Computed values

## Bi2SSe2 (space group R3m)
r2SCAN+D3(BJ) results
computed bandgap: 0.89 eV

## Ga2BN2P (space group Imm2), (100) face, 9.6 Å thick film
HISS results
ionization potential: 6.21 eV

## Ga3ZnCa, (100) film, ~8 Å thick, outermost Ca replaced by Mg
HSE06 results
remark: doubtful
D(E) averaged from about 0.2 eV below to about 0.2 eV above E_F: 0.286 states/eV per atom

## silver aluminum telluride (AgAlTe2) (space group P2_1/c)
PET-OMat-S (machine-learned potential) results
average volume per atom: 30.9 Å3/atom
expt.: AgAlTe2 (I-42d): volume 29.31 Å³/atom (diffraction)

## AuPt2La2 (space group P4/mbm), point defect H_i^0, 30-atom supercell, elemental reference states
PET-OMat-S (machine-learned potential) results
defect formation energy: -0.17 eV

## InSc7 (space group Fm-3m)
rMS-RPBEl results
D(E) averaged from about 0.4 eV below to about 0.4 eV above E_F: 1.439 states/eV per atom

## ordered BaSe0.5Te0.5 (space group Pmmn), (010) face, 13.5 Å thick film
HSE06 results
computed minimum direct energy gap: 2.412 eV

## GaCo7 (space group Fm-3m), point defect Si_Ga, on 1 of 4 sublattice sites
r2SCAN results
a-axis lattice constant: 7.078 Å
mean dopant–neighbour distance over the 12 closest atoms: 2.467 Å
volume change per atom: -0.920 %

## InAuNi2 (space group P4/mmm), point defect Ag_Au, on 1 of 8 sublattice sites
rMS-RPBEl results
substitution energy E_sub: 0.55 eV

## NiHfGe (space group Pnma)
r2SCAN results
a-axis lattice constant: 6.490 Å
cell parameter along the b axis: 3.848 Å
unit cell dimension c: 7.270 Å
ρ_calc: 11.33 g/cm3
mean nearest-neighbor separation: 2.505 Å
minimum interatomic distance: 2.398 Å
expt.: a = 6.5, b = 3.81, c = 7.29 Å (quoted from experiment, on the paper's own axes)

## HfCrPt6 (space group P4/mmm), neutral Cr vacancy, 32-atom cell, from the pure elements
r2SCAN results
defect formation energy: 1.73 eV

## AlCo2Si2 (space group P-3m1), point defect Zr_Al, on 1 of 9 sublattice sites
HSE12s results
D(E) averaged from about 0.4 eV below to about 0.4 eV above E_F: 0.218 states/eV per atom

## Zn3HgSTe3 (space group Amm2), (010) face, 21.2 Å thick film
HSE06 results
computed bandgap: 0.97 eV

## Zn2CdSTe2 (space group C222)
HSE06 results
average volume per atom: 24.9 Å3/atom

## Zn2IrMg (space group I-4m2), (100) face, 5.6 Å thick film
r2SCAN results
work function: 4.25 eV

## ScInN2 (space group P3m1), Al substituting for Sc (site 2 of 2), 1 in 8
r2SCAN results
a-axis lattice constant: 3.541 Å
unit cell dimension c: 10.75 Å
mean dopant–neighbour distance over the 4 closest atoms: 1.940 Å
volume change per atom: -1.789 %

## HgDy (space group Pm-3m), (110) face, 7.8 Å thick film
PBEsol results
work function: 3.46 eV

## CoY2MgO6 (space group R-3)
PBEsol results
net spin moment: 0.10 μB per atom

## Sc5CSe4 (space group I4/m), point defect v_Sc^0 (6-fold site), 30-site supercell
PBEsol results
D(E) averaged from about 0.4 eV below to about 0.4 eV above E_F: 0.428 states/eV per atom

## GaAl2In2Sc2N7 (space group Cm)
PET-MAD-S 1.6+D3(BJ) (machine-learned potential) results
average volume per atom: 10.5 Å3/atom

## CoZrSi (space group P2_1/m), point defect Al_Si (next to 3 Co and 6 Zr), on 1 of 12 sublattice sites
r2SCAN+rVV10 results
remark: doubtful: the average over energy may be far from the value at the Fermi level itself, and can even change the other way
D(E) averaged from about 0.4 eV below to about 0.4 eV above E_F: 0.643 states/eV per atom

## Hf4SbAs2P (space group P-6m2), In substituting for Sb, 1 in 4
r2SCAN+SOC results
D(E) averaged from about 0.4 eV below to about 0.4 eV above E_F: 0.352 states/eV per atom

## Ir2Ba2S3O (space group Pm)
HISS results
D(E) averaged from about 0.4 eV below to about 0.4 eV above E_F: 0.311 states/eV per atom

## Au13Pt2 (space group P-1), point defect v_Pt^0, 30-site supercell
r2SCAN results
mean radial displacement of the defect's first coordination shell (positive outward): -0.035 Å
greatest distance moved by any host atom: 0.086 Å